Calculated properties

[MACE-MPA-0 (machine-learned potential)] Zr6MnAu (space group Cmmm): volume = 21 A^3/atom
[DFT-PBEsol] Cs2CuH4 (space group I4/mmm): enthalpy of formation = 0.0 eV per atom
[DFT-r2SCAN] trizinc diantimonide (space group C2/m): electronic DOS in a window of about ±0.2 eV centered on the Fermi energy = 0.026 states/eV per atom
[DFT-PBEsol] NaSrRhF6 (space group P312) (remark: doubtful): electron band mass = 4.38 m₀
[DFT-PBEsol] Cu2SnSb (space group P-6m2): electronic DOS in a window of about ±0.2 eV centered on the Fermi energy = 0.382 states/eV per atom
[DFT-r2SCAN] Hf5Ga3 (space group P63/mcm), -0.8% biaxial strain in the (0001) plane: electronic DOS in a window of about ±0.4 eV centered on the Fermi energy = 0.620 states/eV per atom, strain energy = 2.522 meV per atom, average in-plane stress (tensile positive) = -2.554 GPa
[DFT-PBEsol] Mg3TaO4 (space group Cmmm): enthalpy of formation = -2.3 eV per atom
[DFT-PBEsol] LaCoAs (space group I41md): softest optical mode frequency at q = 0 (negative if unstable) = 65.16 cm-1
[G0W0+BSE] ZrGa2F8 (space group C2/m): binding energy E_bind of the lowest momentum-direct exciton = 1.505 eV, lowest optically allowed excitonic transition energy = 5.728 eV, refractive index n at 589 nm with electron-hole interaction = 1.574
[DFT-PBEsol] Cd3GeO4 (space group P1): strong-absorption edge at α = 10 × 10⁴ cm⁻¹ = 2.358 eV, R at 589 nm = 21.78 %, real part of the complex refractive index at 589 nm = 2.723, k (589 nm) = 0.251, real part of the complex refractive index at 193 nm = 1.773, k (193 nm) = 0.714
[BEEF-vdW] Mn5Co6Zn (space group Cmmm): electronic DOS in a window of about ±0.4 eV centered on the Fermi energy = 0.830 states/eV per atom, spin polarization ratio near the Fermi energy = 61.29 %, largest single-site spin moment (m_max) = 2.792 μB
[MACE-MPA-0 (machine-learned potential)] KAlSe2 (space group I4/mcm), +1.2% biaxial strain in the (001) plane: strain energy = 1.204 meV per atom, average in-plane stress (tensile positive) = 0.570 GPa
[HSE03] YRu2NiGa4 (space group R-3m), on the lattice of YCo2NiGa4: electronic DOS in a window of about ±0.2 eV centered on the Fermi energy = 0.361 states/eV per atom
[DFT-PBEsol] In3As2Sb (space group P-3m1): calculated band gap = 0.0 eV
[r2SCAN-L] MgGeTeO6 (space group P312): enthalpy of formation = -1.7 eV per atom
[GLLB-SC] InGaP2 (space group P3m1): orientationally averaged effective hole mass (harmonic average) = 0.289 m₀
[DFT-PBEsol] CaNiSi3 (space group Cmmm): enthalpy of formation = -0.5 eV per atom
[BLYP] high tridymite (silica), +3.6% shear strain between [1-100] and [0001]: calculated band gap = 5.5 eV; vs experiment: unstrained SiO2 (α-quartz, P3121): band gap 8.9 eV
[DFT-HSE06] ScTaPt4Ga2 (space group P-6m2), at 3 GPa: calculated band gap = 0.0 eV
[mBEEF] Pd2TeSeO6 (space group Cm), +2% uniaxial strain along [010], other dimensions held: electron band mass = 0.97 m₀
[DFT (LDA)] TiSiC2 (space group P63mc), -0.75% uniaxial strain along [11-20]: electron band mass = 0.65 m₀
[DFT-r2SCAN] Hf2ZrTi3Ge2Si (space group Amm2), on the lattice of ZrNb2Ti3Ge2Si: R at 589 nm = 54.77 %, real part of the complex refractive index at 589 nm = 2.876, k (589 nm) = 3.227, real part of the complex refractive index at 193 nm = 2.345, k (193 nm) = 1.864
[PET-MAD-S 1.6 (machine-learned potential)] Cd8Se5STe2 (space group F222): volume = 24 A^3/atom
[rVV10] C10H10Br2N2 (space group P-1), at 4 GPa: largest C–ligand distance in the first coordination shell = 1.465 Å, ΔV/V = -16.69 %
[DFT-HSE06] Hg2Pb3SSe4 (space group R3m): volume = 34 A^3/atom
[HSE06+D3(BJ)] C2N2S2Se (space group Pnma): volume = 19 A^3/atom; vs experiment: volume 20.39 Å³/atom (diffraction)
[SOGGA11] Ga3In4As4Sb3 (space group R3m), +2% biaxial strain in the (0001) plane: volume = 30 A^3/atom
[OFR2] PdPbS2Te (space group C2/m): orientationally averaged effective hole mass (harmonic average) = 0.987 m₀
[DFT-HSE06] SnPbGe4Si10 (space group Amm2), +1.5% biaxial strain in the (010) plane, other dimensions held: calculated band gap = 0.9 eV
[DFT-HSE06] Ta3FeNi (space group Cmme) (remark: doubtful: it includes the strain energy of another functional's geometry): enthalpy of formation = 0.0 eV per atom
[DFT-r2SCAN] K2PbSnO4 (space group P-6m2): volume = 20 A^3/atom
[DFT (LDA)] CaOsFeP2 (space group I-4m2): electronic DOS in a window of about ±0.2 eV centered on the Fermi energy = 0.398 states/eV per atom